Computed values

Crystal  Symmetry  experimental value  Theory  Remark  Volume per atom [Å³/atom]
PtNi$_{3}$  #139  -  EAM (force field)  -  11.5
ZrPS  #129  -  r2SCAN  -  17.0
ScAuSnS$_{4}$  #74  -  PBEsol  -  21.4
Ta$_{2}$WAl  #123  -  PBEsol  -  16.5
YScCu2O2TeSe  Imm2  -  SevenNet-0 (machine-learned potential)  -  17.0
Cu2CdGeS4  I-42m  Cu2CdGeS4 (Pmn21): volume 19.85 Å³/atom (diffraction)  r2SCAN  -  19.8
CaNb$_{2}$Pt$_{2}$  #69  -  HSE06  -  20.6
LaAlSiO5  C2/c  -  HSE06  -  11.4
NbSeTe  R3m  -  r2SCAN+D3(BJ)  -  24.4
ordered Hf$_{1.5}$Zr$_{0.5}$TiN$_{2}$  #8  -  PBEsol  -  12.9
Sc2Se3  Fddd  -  PET-OMAD-S (machine-learned potential)  -  23.2
ordered CdGeP$_{0.5}$Sb$_{1.5}$  #5  -  PBEsol  -  28.6
Pd$_{6}$MnNiS$_{8}$  #10  -  MACE-MPA-0 (machine-learned potential)  -  17.8
CaAl4  I4/mmm  -  MACE-MPA-0 (machine-learned potential)  -  20.8
Ca$_{3}$Pd$_{2}$In$_{3}$Ge  #189  -  r2SCAN+D3(BJ)-ATM  -  22.7
TiWCu  #129  -  HSE06  -  14.6
Hf2AlGa5  Cmmm  -  MACE-MPA-0 (machine-learned potential)  -  17.0
LaSnO$_{2}$Br  #42  -  r2SCAN  -  19.9
AgNi$_{2}$GaF$_{8}$  #65  -  r2SCAN  -  12.2
CdO  Fm-3m  volume 12.94 Å³/atom (diffraction)  SevenNet-l3i5+D3(BJ) (machine-learned potential)  -  13.4
Ti4Mn4VFe3Al4  P-43m  -  PBEsol  doubtful  12.7
W2Ru2Cu3Ni  Fmmm  -  PET-OMat-S (machine-learned potential)  -  13.3
Ta$_{3}$V$_{3}$Nb  #148  -  PET-OMat-S (machine-learned potential)  -  16.3
Ag$_{4}$Zn$_{2}$TiGeSe$_{8}$  #5  -  PET-MAD-S 1.6 (machine-learned potential)  -  24.9